Calculated properties

At the DFT-PBEsol level, TaMoGa [I4mm] shows a bulk resistivity at room temperature of 39 μΩ-cm. At the DFT-r2SCAN level, hR24-WB3 [R-3m] shows a bulk resistivity at room temperature of 15 μΩ-cm. According to DFT-PBEsol, Li3Ga [Fm-3m] (remark: doubtful: two programs disagree under PBEsol) has a bulk resistivity at room temperature of 14 μΩ-cm. As measured, TaGeSi (P6222) has a resistivity of 60 μΩ cm (298 K). At the DFT-PBEsol level, TaGeSi [I4mm] shows a bulk resistivity at room temperature of 10 μΩ-cm. According to DFT-r2SCAN, MgCu5 [P-62m] has a bulk resistivity at room temperature of 4 μΩ-cm. In the lab, RuB2 (orthorhombic layered, puckered boron honeycomb, Pmmn) shows a resistivity of 22.5 μΩ cm (315 K, electrical transport). At the DFT-r2SCAN level, ReB2-type ruthenium diboride [P6_3/mmc] shows a bulk resistivity at room temperature of 35 μΩ-cm. According to DFT-PBEsol, ZrIr2Zn [Fm-3m] has a bulk resistivity at room temperature of 12 μΩ-cm. According to DFT-PBEsol, YPdZnGa2 [I-4m2] has a bulk resistivity at room temperature of 24 μΩ-cm. According to DFT-PBEsol, ordered NiGa0.5Al0.5 [P4/mmm] has a bulk resistivity at room temperature of 8 μΩ-cm. According to DFT-PBEsol, Pt2IrZn [Cmmm] (lattice parameters set to Pt2NiZn values) has a bulk resistivity at room temperature of 8 μΩ-cm. At the DFT-r2SCAN level, CoPdSn2 [P-3m1] shows a bulk resistivity at room temperature of 11 μΩ-cm. At the DFT-PBEsol level, Mg5Pd [P4/mmm] shows a bulk resistivity at room temperature of 6 μΩ-cm. At the DFT-PBEsol level, HfNbN2 [P6_3/mmc] shows a bulk resistivity at room temperature of 47 μΩ-cm. As measured, unstrained NbO (Pm-3m) has a resistivity of 21 μΩ cm (295 K). According to DFT-PBEsol, NbO [Pm-3m] (-0.5% uniaxial strain along [111]) has a bulk resistivity at room temperature of 15 μΩ-cm. According to DFT-r2SCAN, Zr3C2 [R-3m] has a bulk resistivity at room temperature of 22 μΩ-cm. According to DFT-PBEsol, ScSn [Cmcm] has a bulk resistivity at room temperature of 25 μΩ-cm. At the DFT-PBEsol level, TiSe (titanium(II) selenide) [Pm-3m] shows a bulk resistivity at room temperature of 27 μΩ-cm. At the DFT-PBEsol level, YZr2Ni [P4mm] shows a bulk resistivity at room temperature of 52 μΩ-cm. At the DFT-PBEsol level, TaV5 [P-3m1] (remark: doubtful) shows a bulk resistivity at room temperature of 38 μΩ-cm. At the DFT-r2SCAN level, YRhBC [P4/nmm] shows a bulk resistivity at room temperature of 14 μΩ-cm. According to DFT-PBEsol, AgTi4SnC2 [P-6m2] has a bulk resistivity at room temperature of 35 μΩ-cm. According to DFT-r2SCAN, LaPd4In2 [I4/mmm] has a bulk resistivity at room temperature of 16 μΩ-cm. According to DFT-PBEsol, AgPd [P4/nmm] (4:4 superlattice) has a bulk resistivity at room temperature of 11 μΩ-cm. According to DFT-r2SCAN, Nb2AuC [P6_3/mmc] has a bulk resistivity at room temperature of 20 μΩ-cm. At the DFT-r2SCAN level, Ca2ZnAl6 [C2/m] shows a bulk resistivity at room temperature of 18 μΩ-cm. According to DFT-PBEsol, SrLaAgCu [F-43m] (on the lattice of CaLaAgCu) has a bulk resistivity at room temperature of 26 μΩ-cm. At the DFT-PBEsol level, ScHfMo4 [F-43m] shows a bulk resistivity at room temperature of 17 μΩ-cm. At the DFT-PBEsol level, BaNaMg2In2 [P-3m1] (lattice parameters set to BaCaMg2In2 values) shows a bulk resistivity at room temperature of 52 μΩ-cm. According to DFT-PBEsol, Y2Pt2Au [Immm] has a bulk resistivity at room temperature of 25 μΩ-cm. In experiments on AlRu (Pm-3m), the resistivity is 14.3 μΩ cm (polycrystal, 300 K, van der Pauw). According to DFT-r2SCAN, AlRu [P4/mmm] has a bulk resistivity at room temperature of 7 μΩ-cm. At the DFT-r2SCAN level, ordered Zr0.5Ti0.5W2 [F-43m] shows a bulk resistivity at room temperature of 12 μΩ-cm. According to DFT-r2SCAN, Sr2AlIn3 [Cm] has a bulk resistivity at room temperature of 41 μΩ-cm.